Computed values

Compound	Symmetry	Case	experiment	Method	Remark	Result
Sc2N	P63mc	+3.6% biaxial strain in the (11-20) plane, other dimensions held	-	HSE06 hybrid DFT	-	computed energy gap 0.00 eV
half-Heusler RhZrSb	-	+1.5% biaxial strain in the (110) plane, other dimensions held	-	DFT (PBEsol)	-	E(ε) − E(0) 9.091 meV/atom; average of the two in-plane principal stresses (tension taken as positive) 4.855 GPa
monoclinic gallium sesquioxide	-	-1% uniaxial strain along [010]	unstrained Ga2O3 (β, C2/m): smallest direct gap 4.9 eV (ARPES)	DFT-LDA	-	computed direct band gap 2.344 eV
Hf4PdHg	P4/mmm	-	-	SevenNet-l3i5 (machine-learned potential)	without LO-TO splitting	ω_max(Γ) 152 cm-1
germanium ditelluride	I4/mmm, no. 139	on the lattice of SnTe2	GeTe2 (phase not stated): optical gap 0.84 eV (film, annealed at 60 °C, partly crystallised, Tauc plot)	r2SCAN+SOC	-	computed energy gap 0.00 eV
rhombohedral sodium azide	-	-	-	HSE06@PBE	-	computed direct band gap 5.766 eV
Rh2AuTi3	P4/mmm, no. 123	-	-	HSE06 hybrid DFT	doubtful; without LO-TO splitting	ω_max(Γ) 315 cm-1
TiHfTe4	P2/m, no. 10	at 4.5 GPa	TiHfTe4 (P2/m): c = 6.578 Å (X-ray diffraction, on the paper's own axes)	r2SCAN+D3(BJ)	-	length of lattice vector a 6.304 angstrom; cell length b 3.761 angstrom; unit cell dimension c 6.542 angstrom; crystal density 7.886 g/cm3; average distance from each atom to its closest neighbor 2.759 angstrom; min. Ti–1NN distance 2.742 angstrom
NiGeN2	P6_3/mmc, no. 194	-	-	DFT-LDA	doubtful: it includes the strain energy of another functional's geometry	formation energy per atom 0.27 eV per atom
Ni2RuFeY4	I4/mmm, no. 139	-	-	optB88-vdW	-	mean density of states in a window of roughly ±0.4 eV centred on EF 0.653 states/eV per atom
AlNaAsH	P6_3mc, no. 186	+2% uniaxial strain along [11-20], other dimensions held	-	r2SCAN meta-GGA	without LO-TO splitting	ω_max(Γ) 1670 cm-1
Ta3Nb4	I4/mmm	+1.5% biaxial strain in the (110) plane, other dimensions held	-	PET-OMat-S (machine-learned potential)	without LO-TO splitting	ω_max(Γ) 182 cm-1
Cu2ZnGeSe2Te2	Fmm2	-	-	DFT (PBEsol)	without LO-TO splitting	ω_max(Γ) 237 cm-1
AsSBr	P2_1/m, no. 11	-	-	r2SCAN+D3(BJ)	-	V/N 25.5 Å^3/atom
Cr2MoRh6Pt3	C2/m	-	-	SevenNet-0 (machine-learned potential)	-	formation energy per atom -0.25 eV per atom
GaZn2LiS4	I-42m, no. 121	at 15 GPa	-	r2SCAN meta-GGA	-	relative change in volume ΔV/V0 -15.34 %
InKCs2Cl6	R-3, no. 148	-	-	DFT (PBEsol)	-	computed direct band gap 3.717 eV
Lu2Sn2O7	C2/m	-	-	r2SCAN+D3(BJ)-ATM	-	minimum optical phonon frequency ω_min at the Γ point (imaginary modes negative) 55.96 cm-1; ε∞ (isotropic average) 3.481; orientationally averaged refractive index in the long-wavelength limit 1.866
BaCaAg2Sn2	Imm2	-2.25% biaxial strain in the (100) plane, other dimensions held	-	r2SCAN meta-GGA	-	average distance from each atom to its closest neighbor 2.964 angstrom; min. Sn–1NN distance 2.808 angstrom; d_max from Sn to its first coordination shell 3.558 angstrom
AlB2N3	Imm2, no. 44	-1.5% uniaxial strain along [010]	-	DFT (PBEsol)	-	minimum optical phonon frequency ω_min at the Γ point (imaginary modes negative) 346.5 cm-1; mean phonon thermal conductivity κph at a temperature of 300 K 157.1 W/mK; average lattice thermal conductivity of the isotopically pure crystal at 300 K 166.6 W/mK
Ga2Ag2S3Te	P3m1, no. 156	-	-	r2SCAN+D3(BJ)	-	V/N 23.6 Å^3/atom
Mg2SSe	P3m1, no. 156	-	-	DFT-LDA	-	V/N 23.5 Å^3/atom
TiMoS4	R3m	-	-	rVV10	-	mean density of states in a window of roughly ±0.2 eV centred on EF 0.347 states/eV per atom; Hill-averaged shear modulus GH 28.19 GPa; Hill Young's modulus EH 71.70 GPa; elastic constant C11 173.8 GPa; elastic constant C12 57.93 GPa; elastic constant C13 14.43 GPa
TiBaAs2	P6_3/mmc, no. 194	-	-	r2SCAN meta-GGA	-	minimum optical phonon frequency ω_min at the Γ point (imaginary modes negative) 65.48 cm-1
Mo3WN4	P-3m1, no. 164	-	-	LDA (VWN)	-	mean density of states in a window of roughly ±0.2 eV centred on EF 0.375 states/eV per atom
Cu5Au3	Cmmm, no. 65	-	-	PBEsol+D3	-	mean density of states in a window of roughly ±0.2 eV centred on EF 0.270 states/eV per atom
Ta4RhAu3	I4/mmm	-	-	HSE06 hybrid DFT	-	mean density of states in a window of roughly ±0.2 eV centred on EF 0.377 states/eV per atom
InGa3Al2As6	Pmm2	-	-	DFT (PBEsol)	without LO-TO splitting	ω_max(Γ) 365 cm-1
PbPtS3Te	P3m1	-	-	HSE06 hybrid DFT	-	computed energy gap 0.00 eV
In2VNb5	I4/mmm, no. 139	-	-	DFT (PBEsol)	-	mean density of states in a window of roughly ±0.2 eV centred on EF 0.606 states/eV per atom
Cd2MgSe3	Cmc2_1, no. 36	-1% biaxial strain in the (001) plane	-	MGGAC	-	computed direct band gap 2.575 eV
Ga3Os	P4_2/mnm, no. 136	+1.2% biaxial strain in the (001) plane	-	r2SCAN meta-GGA	without LO-TO splitting	ω_max(Γ) 292 cm-1